Computed values

SrLaNiO4 (Cmcm) / SCAN (remark: doubtful: it includes the strain energy of another functional's geometry) / ΔHf -2.73 eV per atom
HfPtSe2Te2 (P2/m), at 6 GPa / TPSS / mean density of states in a window of roughly ±0.2 eV centred on EF 0.279 states/eV per atom
Li2Pd4BiAsO8 (P4mm) / GGA-PBE / volume per atom 13.3 Å³ per atom
Fe3NiB2 (Cmcm), -1% biaxial strain in the (001) plane / r²SCAN / volume per atom 8.9 Å³ per atom
Ti2NbN3 (C2/m), sheared by +1.2% between the [010] and [100] axes / DFT-LDA / mean density of states in a window of roughly ±0.4 eV centred on EF 0.419 states/eV per atom / total energy per atom referenced to zero strain 0.803 meV atom⁻¹ / τ_shear 2.308 GPa
ScSbSeTe2 (Cm) / PET-MAD-S 1.6+D3(BJ) (machine-learned potential) / polycrystalline shear modulus in the Voigt-Reuss-Hill approximation 15.28 GPa / aggregate Young's modulus Y (VRH) 39.84 GPa
W2MoO9 (Cmmm) / vdW-DF2 (remark: doubtful: the gap is so narrow that the bands may be inverted) / harmonic average of the effective mass of holes over crystal directions 1.929 m_e
HfZrSi2O8 (Pm) / GGA-PBE / ⟨dNN⟩ (Si site, 5-fold coordination) 1.750 Å
KCaZrTaO6 (F-43m) / r²SCAN (remark: doubtful) / harmonic average of the effective mass of holes over crystal directions 1.410 m_e
2H-carborundum (P6_3mc), sheared by +0.75% between the [1-100] and [0001] axes / CHGNet 0.3.0 (machine-learned potential) / total energy per atom referenced to zero strain 0.081 meV atom⁻¹ / τ_shear 0.333 GPa
β-elemental tin (I4_1/amd) / PET-OMat-S (machine-learned potential) / volume per atom 28.5 Å³ per atom; vs lab value: volume = 27.05 Å³/atom (diffraction)
cubic tricesium antimonide (Fm-3m), -2% uniaxial strain parallel to [110] / r²SCAN / CBM effective mass 0.23 m_e
Sc4InAl2N7 (R3m) / GGA-PBE / harmonic average of the effective mass of holes over crystal directions 0.630 m_e
Zn4Ta2O9 (P-3c1), +2% biaxial strain in the (10-10) plane / DFT-LDA (remark: doubtful: the result may have an error that comes from the set-up or the analysis) / mean nearest-neighbor separation 1.938 Å
MgHg3S4 (Pm) / r²SCAN / cell length a 6.766 Å / unit-cell edge length b 4.161 Å / c-axis length 7.163 Å / crystal density 6.211 g/cm^3 / mean nearest-neighbor separation 2.510 Å / lattice parameter β (conventional cell) 90.04 deg
Sn4S3Se, 2D sheet / r2SCAN+rVV10 (remark: doubtful) / electron affinity χ 3.29 eV